[TM] L10 PtCo, -2% [001] uniaxial strain: N(E) within ~0.2 eV of E_F = 0.898 states/eV per atom, avg. Fermi velocity v_F = 4.215 10⁵ m/s, spin polarization ratio near the Fermi energy = -56.43 %, maximum atom-resolved spin moment = 1.934 Bohr magnetons, elastic strain energy = 3.931 meV/atom, applied uniaxial stress (σ > 0 for tension) = -4.625 GPa; vs expt.: PtCo (P4/mmm): ordered moment = 1.7 μB (for Co, on a powder)